1. BaCu2In [R-3m], (11-20) surface, 9.0 Å film: r²SCAN theoretical band gap 0.00 eV
2. PuCoC2 [Amm2]: HSEsol theoretical band gap 0.00 eV
3. NaGaSi [P63/mmc], (11-20) surface, 6.1 Å film: HSE06 (remark: doubtful: so small a gap may close between the k-points) theoretical band gap 0.05 eV
4. alpha-Rb2Te [Pnma], (010) surface, 11.0 Å film: HISS theoretical band gap 2.42 eV; vs measured: bulk Rb2Te (phase not stated): band gap = 3.3 eV
5. Ge2BiSb3Se8 [Pm]: HSE06 theoretical band gap 0.37 eV
6. Ru2RhAl3 [P-3m1]: WC theoretical band gap 0.00 eV
7. Mg5SSe4 [Imm2]: HSE06 theoretical band gap 3.64 eV
8. aluminum antimonide [P42/mnm], (100) face, 7.5 Å thin film: HISS+SOC theoretical band gap 0.50 eV; vs measured: bulk AlSb (F-43m): band gap = 1.63 eV (300 K, bulk)
9. UPdIn [P-62m]: HSE12 theoretical band gap 0.00 eV; vs measured: band gap = 0 eV (ZrNiAl type, a metal, no gap)
10. Sb2OSSe [C2/m], two-dimensional crystal, 2 ML: rVV10 theoretical band gap 1.41 eV
11. Al2SbBi [I-42d], (110) face, 8.8 Å thin film: sX-LDA theoretical band gap 0.86 eV
12. Mg4Ag3Ge [R-3m], (11-20) face, 7.0 Å thin film: HSE06 theoretical band gap 0.00 eV
13. tin(IV) sulfide [R-3m]: r²SCAN+rVV10 theoretical band gap 1.69 eV; vs measured: SnS2 (P-3m1): band gap = 2.28 eV (single crystal, 300 K, indirect, XPS and IPES)
14. CuInSTe [Cc], (010) surface, 8.2 Å film: HSE03 theoretical band gap 1.62 eV
15. HfTiNiSi2 [Pmc21]: SCAN theoretical band gap 0.00 eV
16. FeCoNi3Pt3 [C2/m]: r²SCAN theoretical band gap 0.00 eV
17. Ti2CO [I41/amd], (110) surface, 9.0 Å film: PBEsol theoretical band gap 0.00 eV
18. AgCuAlGaSe4 [Pm]: HSE06 theoretical band gap 1.15 eV
19. stishovite (silicon dioxide) [P42/mnm], (100) face, 8.4 Å thin film: HSE06 theoretical band gap 6.81 eV; vs measured: bulk SiO2 (P42/mnm): optical gap = 8.75 eV (single crystal, 290 K, optical absorption threshold)
20. Ca2CuFeO3S, (100)-oriented film, thickness ≈ 8 Å, Co substituted for the outermost Fe: HSE06 theoretical band gap 0.00 eV
21. Mg3Ta2TiOs6 [Cmmm]: MS0 theoretical band gap 0.00 eV
22. Au3Sb2 [R-3m], (11-20) surface, 4.0 Å film: r²SCAN theoretical band gap 0.00 eV
23. Ce2N2Se [P-3m1], (11-20) face, 3.9 Å thin film: HSE12 theoretical band gap 2.89 eV
24. PdNi2Zn3 [P4/mmm], (110) surface, 7.8 Å film: HSE06 theoretical band gap 0.00 eV
25. IrPdNi4Ge4Si2 [I4mm]: OFR2 theoretical band gap 0.00 eV
26. TaMoN [P4/nmm], (110) face, 6.5 Å thin film: HSE12s theoretical band gap 0.00 eV
27. Sc2MnC2 [C2/m], (001) face, 10.8 Å thin film: PBEsol theoretical band gap 0.00 eV
28. Co2PtNi2 [R-3m], (10-11) face, 8.9 Å thin film: r²SCAN theoretical band gap 0.00 eV
29. Al2B2N3As [Cm], (010) face, 6.6 Å thin film: HSE12s+SOC theoretical band gap 1.62 eV
30. Fe2Pd8Au, (001)-oriented film, ~12 Å thick, indexed on the ordered crystal's axes: WC theoretical band gap 0.00 eV
31. PdTeSe [P21/m], (010) face, 9.8 Å thin film: r²SCAN theoretical band gap 0.00 eV
32. SrCu4Sn2 [I4/mcm], (101) face, 14.0 Å thin film: HSE06 theoretical band gap 0.00 eV